Computed values

tetragonal Pb$_{4}$CdTeSe$_{4}$ (No. 87)
functional: BEEF-vdW
V/N: 31 Å3/atom

tilasite (CaMgAsO$_{4}$F), pressurized to 4 GPa
functional: DFT-HSE06
V/N: 12 Å3/atom
measured: CaMgAsO4F (C2/c) at ambient pressure: volume 12.11 Å³/atom (diffraction)

Hg4MgS4Se (R3m)
functional: DFT-PBEsol
remark: without LO-TO splitting
highest Γ-point phonon frequency: 350 1/cm

monoclinic Hg$_{3}$NI$_{3}$ (No. 6)
functional: DFT-r2SCAN
lowest optical-branch frequency at the BZ center (negative for an imaginary mode): 15.03 1/cm

tetragonal LaIr$_{2}$SiAs (No. 107)
functional: PET-OMAD-S (machine-learned potential)
lowest optical-branch frequency at the BZ center (negative for an imaginary mode): 86.70 1/cm

monoclinic Sc$_{2}$GaAlN$_{4}$ (No. 10), uniaxially strained by +2% along [100]
functional: DFT-HSE06
calculated band-gap energy: 2.3 eV

trigonal Sr$_{3}$SSe$_{2}$ (No. 164), uniaxially strained by +1% along [1$\bar{1}$00]
functional: PET-MAD-S 1.6 (machine-learned potential)
lowest optical-branch frequency at the BZ center (negative for an imaginary mode): 77.67 1/cm

stannite Cu$_{2}$ZnSnSe$_{4}$, (110) biaxial strain, ε = +1%
functional: PET-OMAD-S (machine-learned potential)
V/N: 23 Å3/atom
measured: unstrained Cu2ZnSnSe4 (I-42m): volume 22.93 Å³/atom (diffraction)